DFT results

PBE+D3(BJ) predicts that 4H-ZnS (started as P63mc (form 2)) (remark: doubtful: it includes the strain energy of another functional's geometry) has an enthalpy of formation of -0.88 eV atom⁻¹. When ZnS (F-43m) is measured, the formation enthalpy is -206.1 kJ/mol.